When the lithium copper sulfide LiCuS₂ (Pnnm, no. 58) is calculated with r2SCAN meta-GGA, the compression modulus is 44 GPa.
When gallium(II) sulfide (GaS) (R3m, no. 160) is calculated with r2SCAN meta-GGA, the compression modulus is 25 GPa. Experimentally, GaS (P63/mmc) has a bulk modulus of 37 GPa.
When Tl2BaSnTe4 (I-42m) is calculated with r2SCAN+rVV10, the ρ is 6.95 g/cc, the E_hull (compound itself excluded from the hull) is 0 meV/atom and the crystal binding energy relative to isolated atoms is 3.32 eV per atom.
When the molybdenum ruthenium silicide MoRu₃Si₄ (R3, no. 146) is calculated with r2SCAN meta-GGA, the heat of formation is -0.54 eV per atom.
When AlB2-type CrB2 (P6/mmm) is calculated with r2SCAN meta-GGA, the compression modulus is 228 GPa. When it is measured, the bulk modulus is 230 GPa (powder, high-pressure X-ray diffraction).
When MoBO₃ (R-3c, no. 167) (temperature: 300, mass of: Mo, mass: 45.0) is calculated with Boltzmann equation in r2SCAN+U, with Mo's mass set to 45, the r2SCAN+U BTE mode-averaged phonon linewidth normalized by frequency at 300 K with mass substitution on one element is 0.51 %, the interband tunnelling share of the lattice thermal conductivity at 300 K (Boltzmann equation, r²SCAN+U, modified mass for one element) is 0.91 %, the 4ph share of the total scattering rate of heat-carrying phonons at 300 K (r2SCAN+U phonon BTE, mass substitution on one element) is 4.6 % and the mean free path above which phonons carry half of the heat at 300 K (Boltzmann transport equation, r²SCAN+U, altered mass for one element) is 78.4 nm.
We ran r2SCAN meta-GGA on the (01-12) surface of Li2InAl (R-3m) and found that its vacuum work function is 3.17 eV.
When the scandium oxide Sc₅O₆ (C2/m, no. 12) is calculated with r2SCAN meta-GGA, the intraband plasma energy at the r2SCAN level is 4.59 eV, the r2SCAN resistivity of a square wire of width 8 nm at 300 K is 40.7 μΩ cm, the resistivity due to phonon scattering at 77 K, calculated with Ziman's formula is 1.78 μΩ cm, the electron transport lifetime τtr at 300 K (Drude model, r2SCAN) is 7.2 fs, the temperature coefficient of the phonon-limited resistivity at 300 K in r2SCAN is 0.444 % per K and the resistivity ratio of the least conductive to the most conductive direction at the r2SCAN level is 1.48.
When the (112) surface plane of aluminum tin selenide Al₂SnSe (I-42d, no. 122) is calculated with r2SCAN meta-GGA (remark: may be polar), the E_surf is 0.63 J m-2.
We ran r2SCAN meta-GGA on the (106) surface of TaWSi4 (P4/nmm) and found that its E_surf is 2.34 J m-2.
We ran r2SCAN+D4 on TiNbBi2 (P4mm) and found that its shear modulus is 20 GPa and its elastic modulus (E) is 53 GPa.
When nickel tellurite (NiTeO₃) (R-3, no. 148) is calculated with r2SCAN+U, the shear modulus is 20 GPa and the elastic modulus (E) is 49 GPa.
When Ba10PtV6O24 (P-3) (temperature: 300) is calculated with Boltzmann equation in PET-MAD, on a structure that the potential relaxed and DFT didn't, the mode-averaged relative phonon linewidth ⟨Γ/ω⟩ (MLFF + BTE, 300 K) is 11.04 %.
When the (103) surface plane of manganese tetraboride (MnB₄) (P4₂/nmc, no. 137) is calculated with r2SCAN meta-GGA, the E_surf is 0.27 J m-2.
We ran r2SCAN meta-GGA on the barium gold indium oxide Ba₆AuIn₇O₁₆ (I-42d, no. 122) and found that its net magnetization is 0.00 μB/atom.
When the (115) surface plane of iron ruthenium silicide Fe₄RuSi₅ (Pmma, no. 51) (no spin) is calculated with DFT (PBEsol), the vacuum work function is 5.03 eV.